First-principles data

compound  space group  case  theory  remark  result  observed
AgCu$_6$Ge  P-6m2, No. 187  -  HISS  -  DOS within ~0.2 eV of E$_F$ 0.211 states/eV per atom  -
ZrTiGe  I4/mmm, No. 139  -  optB88-vdW  -  DOS within ~0.2 eV of E$_F$ 0.983 states/eV per atom; total energy with respect to the P-62m structure 10.00 meV/atom  -
Ge$_2$Si  I4$_1$/amd, No. 141  +2% biaxial strain in the (110) plane  DFT (r2SCAN)  -  mean atomic volume 22 A^3/atom  -
SrGaPO  P3m1, No. 156  -  DFT (r2SCAN)  -  calculated bandgap 2.2 eV  -
CaGa$_3$Al  I4mm, No. 107  at 4 GPa  r²SCAN+D4  -  DOS within ~0.2 eV of E$_F$ 0.167 states/eV per atom  -
ZrMoN$_2$  P312, No. 149  -  DFT (r2SCAN)  -  DOS within ~0.4 eV of E$_F$ 0.320 states/eV per atom  -
HfCoNiSi$_3$  R3m, No. 160  -  hybrid DFT (HSE06)  without LO-TO splitting  highest-frequency Γ mode without LO–TO splitting 348 cm^-1  -
CaLa$_2$Ga  P4mm, No. 99  -  WC  -  DOS within ~0.2 eV of E$_F$ 1.147 states/eV per atom; ⟨v$_F$⟩ 2.198 10⁵ m/s  -
MgLa2SnO6  R-3  -  MACE-MPA-0 (machine-learned potential)  without LO-TO splitting  highest-frequency Γ mode without LO–TO splitting 630 cm^-1  MgLa2SnO6 (P21/c): highest zone-centre phonon 668.6 cm⁻¹ (powder, Raman)
Ti5Si  R32  -  hybrid DFT (HSE06)  -  DOS within ~0.2 eV of E$_F$ 0.465 states/eV per atom  -
ZrTiZnIn  P4mm, No. 99  -  DFT (r2SCAN)  -  DOS within ~0.2 eV of E$_F$ 0.925 states/eV per atom; ⟨v$_F$⟩ 2.521 10⁵ m/s; isotropically averaged Drude plasma energy 3.454 eV; intraband plasma energy for polarisation parallel to the basal plane 3.925 eV; Drude ħω_p (c-axis component) 2.231 eV; (ρλ)_avg over directions 13.69 10⁻¹⁶ Ω m²  -
ordered Sr$_2$Si$_{0.5}$Ge$_{0.5}$O$_4$  F222, No. 22  +0.75% shear strain between [100] and [001]  DFT (r2SCAN)  -  strain energy 0.073 meV/atom; shear stress τ 0.204 GPa  -
skippenite (Bi$_2$Se$_2$Te)  -  at 3 GPa  GFN1-xTB (tight binding)  -  mean atomic volume 26 A^3/atom  Bi2Se2Te (R-3m) at ambient pressure: volume 29.43 Å³/atom (diffraction)
Nb$_2$GaC MAX phase  P6$_3$/mmc, No. 194  +2.4% biaxial strain in the (11-20) plane, other dimensions held  r²SCAN+D3(BJ)-ATM  -  DOS within ~0.2 eV of E$_F$ 0.438 states/eV per atom; strain energy 22.12 meV/atom; half-trace of the in-plane stress tensor (compression negative) 9.713 GPa  -
ScCoPtAg  Pmmm, No. 47  -  DFT (r2SCAN)  -  DOS within ~0.4 eV of E$_F$ 0.518 states/eV per atom; electron spin polarization in an energy window around E$_F$ -44.70 %; maximum zone-centre vibrational frequency of the computational cell 256.5 cm^-1; largest single-site spin moment (m$_{max}$) 1.621 Bohr magnetons  -
MoNi$_2$Zn  P4/mmm, No. 123  -  hybrid DFT (HSE06)  -  softest optical mode frequency at q = 0 (negative if unstable) 138.9 cm^-1  -
Ti$_5$Re$_3$  P4/mmm, No. 123  -  PET-MAD-S 1.6 (machine-learned potential)  -  formation energy -0.4 eV atom⁻¹  -
CsTlPb2Cl6  R3  -  DFT (r2SCAN)  -  direction-averaged hole mass m$_h$ (harmonic mean) 0.394 m₀  -
TiWCu$_2$Ge$_4$  P4mm, No. 99  -  DFT (r2SCAN)  doubtful  electrical resistivity at 300 K 130 micro-ohm cm  -
In$_5$AlAs$_3$P$_3$  P3m1, No. 156  -  vdW-DF3-opt2  -  formation energy -0.2 eV atom⁻¹  -
Mg5S4Te  I-4m2  +1.5% biaxial strain in the (001) plane  mBEEF  -  strain energy 1.828 meV/atom; half-trace of the in-plane stress tensor (compression negative) 0.792 GPa  -
TaS$_2$H  R3m, No. 160  -  DFT-LDA  -  ε(0) 11  -
ScIn4N5  I-4m2  -  hybrid DFT (HSE06)  -  calculated lowest direct bandgap 1.259 eV  -
Li2MgPbSe3S  P1  -  DFT (PBEsol)  -  bulk modulus B$_0$ 32 GPa  -